At the PBE+rVV10L level, 2H-WTe2 [P63/mmc] shows a computed E_g^dir of 1.015 eV. At the DFT-PBE level, the (110) face of Si2CGe [Pmc2_1] (15.1 Å thin film) shows a computed E_g^dir of 0.706 eV. According to DFT (LDA), zinc-blende BP [F-43m] has a computed E_g^dir of 3.368 eV. When BP (F-43m) is measured, the smallest direct gap is 4.25 eV (film, photo- and electroreflectance). According to HSE06@PBE, the (110) face of gallium arsenide (GaAs) (18.3 Å thin film) has a computed E_g^dir of 1.199 eV. In the lab, bulk GaAs (cubic, F-43m) shows a band gap of 1.4 eV (298 K). At the DFT (LDA) level, a (110) film of HfSnS4 (about 8 Å thick ({100} on the underlying cubic axes), with Se for the outermost S) shows a computed E_g^dir of 0.663 eV. According to DFT-PBEsol, the (110) face of zincblende CdO (5.4 Å thin film) has a computed E_g^dir of 0.784 eV. As measured, bulk CdO (rocksalt, Fm-3m) has a smallest direct gap of 2.3 eV (optical band gap). At the DFT-PBEsol level, titanium tungsten oxide (TiWO5) [Pmn2_1] shows a computed E_g^dir of 1.486 eV. At the PBEsol+D3(BJ) level, chalcopyrite InAgS2 [I-42d] shows a computed E_g^dir of 0.181 eV. In the lab, InAgS2 (I-42d) shows a band gap of 1.9 eV (chalcopyrite, direct, at unspecified low temperature, electroreflectance). At the HSE06@PBE level, the (010) face of ZnCd2S2Se [Imm2] (12.2 Å thin film) shows a computed E_g^dir of 2.385 eV. At the GLLB-SC level, a 2D form of HfSSe [P2/m] (1 layer thick) shows a computed E_g^dir of 1.463 eV. At the DFT-HSE06 level, a sheet of MgAl2H8 [P-3m1] (3 layers) shows a computed E_g^dir of 6.149 eV. According to DFT-HSE06, the (010) face of Al3GaIn2P3As3 [Cm] (6.1 Å thin film) has a computed E_g^dir of 1.266 eV. At the PW91 level, CdPb2S2Se [P-3m1] shows a computed E_g^dir of 0.716 eV. According to HSE06@PBE, magnesium zinc oxide (MgZnO2) [R-3m] has a computed E_g^dir of 4.852 eV. Experiment gives MgZnO2 (alloy, P63mc) a band gap of 4.5 eV (film). At the DFT-PBEsol level, the (100) face of t-ZrO2 (5.4 Å thin film) shows a computed E_g^dir of 2.641 eV. When ZrO2 (tetragonal, P42/nmc) is measured, the smallest direct gap is 5.87 eV (film, nanostructure, 5 nm layers in Al2O3 nanolaminate, Al2O3 absorption subtracted, optical transmission and reflection). At the DFT-PBEsol level, a (11-20) surface slab of potassium bismuth sulfide (KBiS2) (~10 Å thick, outermost K replaced by Ag) shows a computed E_g^dir of 0.813 eV.